Calculated properties

orthorhombic Tl$_{2}$CuBrF$_{3}$ (space group Aea2) was studied in r²SCAN, where its ΔE$_{f}$ equals -1.58 eV/atom. rhombohedral LiCrVF$_{6}$ (space group R3) was studied in GGA-PBE, where its ΔE$_{f}$ equals -2.68 eV/atom. hexagonal Hg (mercury) (space group P6/mmm) was studied in r²SCAN, where its ΔE$_{f}$ equals 0.00 eV/atom. Within r²SCAN, FeNiAs (space group P4/nmm) is found to have a ΔE$_{f}$ of -0.12 eV/atom. orthorhombic K$_{2}$Pd$_{3}$Se$_{4}$ (space group Fddd) was studied in r2SCAN+rVV10, where its ΔE$_{f}$ equals -0.79 eV/atom. Within GGA-PBE, cubic Ti$_{2}$MoAl (space group Fm$\bar{3}$m) is found to have a ΔE$_{f}$ of -0.31 eV/atom. trigonal Y$_{2}$CuSe$_{3}$Br (space group P3m1) was studied in r2SCAN+rVV10, where its ΔE$_{f}$ equals -1.68 eV/atom. rhombohedral Ti$_{2}$Fe$_{3}$Ge$_{2}$ (space group R3m) was studied in GGA-PBE, where its ΔE$_{f}$ equals -0.40 eV/atom. Within GGA-PBE, tetragonal Sc$_{2}$Mg$_{7}$Ti$_{2}$Ni$_{3}$ (space group P4/mmm) is found to have a ΔE$_{f}$ of -0.18 eV/atom. rhombohedral HoTiTa$_{3}$C$_{5}$ (space group R3m) (spin polarisation off) was studied in GGA-PBE, where its ΔE$_{f}$ equals -0.63 eV/atom. Within r²SCAN, Ba2TiReO6 (space group Fm-3m, #225) is found to have a ΔE$_{f}$ of -2.87 eV/atom. Within r²SCAN, Ag5O(SO4)2 (space group I4mm) is found to have a ΔE$_{f}$ of -0.80 eV/atom. Within r2SCAN+rVV10, monoclinic Na$_{2}$PaF$_{7}$ (space group C2/c) is found to have a ΔE$_{f}$ of -3.71 eV/atom. Within HSE, monoclinic erbium niobate is found to have a ΔE$_{f}$ of -3.32 eV/atom. orthorhombic BiHgO$_{2}$Br (space group Pbcn) was studied in r2SCAN+D4, where its ΔE$_{f}$ equals -0.92 eV/atom. Within r2SCAN+rVV10, TlSrI3 (space group Cmcm, #63) is found to have a ΔE$_{f}$ of -1.46 eV/atom. Within r²SCAN, PtCuBe2 (space group Fm-3m) is found to have a ΔE$_{f}$ of -0.48 eV/atom. Within r2SCAN+U, NiMn12Cl24F2 (space group P-3) is found to have a ΔE$_{f}$ of -1.66 eV/atom. triclinic Y$_{6}$NiI$_{10}$ (space group P$\bar{1}$) was studied in GGA-PBE, where its ΔE$_{f}$ equals -1.24 eV/atom. triclinic Ti$_{4}$Se$_{5}$ (space group P$\bar{1}$) was studied in r²SCAN, where its ΔE$_{f}$ equals -1.24 eV/atom. monoclinic RbAlSi (space group C2/m) was studied in r2SCAN+rVV10, where its ΔE$_{f}$ equals 0.01 eV/atom. In experiments on BaO2 (I4/mmm), the formation enthalpy is -634.2 kJ/mol (298 K, Kubaschewski thermochemical tables). Within r2SCAN+rVV10, orthorhombic BaO$_{2}$ (barium peroxide) (space group Cmcm) is found to have a ΔE$_{f}$ of -2.10 eV/atom. EuZrF6 (space group Fm-3m) was studied in GGA-PBE, where its ΔE$_{f}$ equals -3.79 eV/atom. Within r²SCAN, hexagonal Nb$_{2}$VGeB$_{4}$ (space group P$\bar{6}$m2) is found to have a ΔE$_{f}$ of -0.68 eV/atom. rhombohedral Mg$_{2}$Ni$_{3}$P (space group R$\bar{3}$m) was studied in GGA-PBE, where its ΔE$_{f}$ equals -0.49 eV/atom. rhombohedral Al$_{3}$V$_{3}$O$_{8}$ (space group R$\bar{3}$m) was studied in r2SCAN+U, where its ΔE$_{f}$ equals -2.89 eV/atom. Within r2SCAN+rVV10, tetragonal PbYO$_{2}$Br (space group I4mm) is found to have a ΔE$_{f}$ of -2.48 eV/atom. Within r2SCAN+rVV10, monoclinic Ag$_{2}$In$_{2}$GeSe$_{6}$ (space group Cc) is found to have a ΔE$_{f}$ of -0.45 eV/atom. Within HSE, tetragonal SrMg$_{2}$Cu$_{3}$As$_{3}$ (space group P4/nmm) is found to have a ΔE$_{f}$ of -0.56 eV/atom. rhombohedral RaMgAcTaO$_{6}$ (space group R$\bar{3}$m) was studied in r²SCAN, where its ΔE$_{f}$ equals -3.34 eV/atom. Within r²SCAN, orthorhombic CuIrS$_{2}$ (space group Pnma) is found to have a ΔE$_{f}$ of -0.33 eV/atom. orthorhombic VRu$_{2}$Ir$_{5}$ (space group Cmmm) was studied in GGA-PBE, where its ΔE$_{f}$ equals -0.18 eV/atom.